Computed values

Crystal & Symmetry & Case & Functional & Remark & Result & expt. \\
\hline
MoKAsCl$_{2}$ & P-6m2 & - & DFT (LDA) & doubtful: it includes the strain energy of another functional's geometry & formation energy from the elements -0.85 eV per atom & - \\
molybdenum aluminum sulfide (Mo$_{4}$AlS$_{8}$) & F-43m & (001) plane strained biaxially by -0.75% & MACE-MPA-0 (machine-learned potential) & - & ΔE vs. the undeformed cell 0.966 meV per atom; average in-plane stress (tensile positive) -1.142 GPa & - \\
tungsten molybdenum oxide (W$_{2}$MoO$_{9}$) & Cmmm & - & DFT-PBE & - & formation energy from the elements -2.05 eV per atom & - \\
titanium ruthenium oxide (TiRuO$_{3}$) & R3c & - & MACE-MPA-0 (machine-learned potential) & - & lowest optical-branch frequency at the BZ center (negative for an imaginary mode) -97.56 cm-1 & - \\
strontium zirconium tin oxide (Sr$_{2}$ZrSnO$_{6}$) & P4/mmm & - & DFT-r2SCAN & doubtful & electron effective mass m* 0.38 m_0 & - \\
ordered Hf$_{0.5}$Ti$_{0.5}$S$_{2}$ & Pc & - & GW (G0W0 from PBE) & - & calculated direct band gap 1.536 eV & - \\
rhombohedral LaAlO3 & R-3c & at 2 GPa & DFT-PBE & doubtful: it includes the strain energy of another functional's geometry & enthalpy with the Imma phase taken as zero -0.010 meV per atom & - \\
L10 PdFe & P4/mmm & pressure: 5 GPa & DFT-r2SCAN & - & DOS near E$_{F}$ (about ±0.2 eV) 0.592 states/eV per atom; Fermi velocity averaged over the Fermi surface 5.179 10⁵ m/s; spin polarization around the Fermi energy -57.78 %; highest spin magnetic moment among all atomic sites 3.197 μB & PdFe (P4/mmm) at ambient pressure: ordered moment = 3.01 μB (for Fe, extrapolated from room temperature to 0 K, by neutron diffraction) \\
ordered PbS$_{0.4}$Se$_{0.6}$ & R-3m & - & PET-OMat-S (machine-learned potential) & - & volume 28.8 Å3/atom & - \\
thallium cobalt manganese oxide (Tl$_{3}$CoMnO$_{8}$) & P2$_{1}$/m & - & PBE+U & - & net magnetization 0.01 μB/atom & - \\
niobium manganese ruthenium carbide (Nb$_{3}$Mn$_{4}$RuC$_{2}$) & P4/mbm & - & DFT-PBE & - & net magnetization 0.00 μB/atom & - \\
lanthanum platinum gallium arsenide (La$_{2}$Pt$_{2}$GaAs) & Imm2 & - & SevenNet-0 (machine-learned potential) & without LO-TO splitting & highest Γ-point phonon frequency 194 cm-1 & - \\
indium sodium sulfide (InNa$_{3}$S$_{2}$) & Pmmm & - & MACE-MPA-0 (machine-learned potential) & - & volume 29.2 Å3/atom & - \\
MgCd2Zn2Te5 & Imm2 & - & DFT-PBEsol & - & electron effective mass m* 0.09 m_0 & - \\
ThGd intermetallic & Pm-3m & - & DFT-PBEsol & not the ground state & crystal density 10.66 g cm⁻³; mean nearest-neighbour (NN) spacing 3.403 Å; length of lattice vector a 3.929 Å; average distance from the Gd site to its 8 nearest neighbors 3.403 Å & - \\
rhombohedral TiBaO$_{3}$ & R3m & (0001) plane strained biaxially by +1.5% & rigid-ion Morse (force field) & doubtful & ΔE vs. the undeformed cell 6.518 meV per atom; average in-plane stress (tensile positive) 5.294 GPa & - \\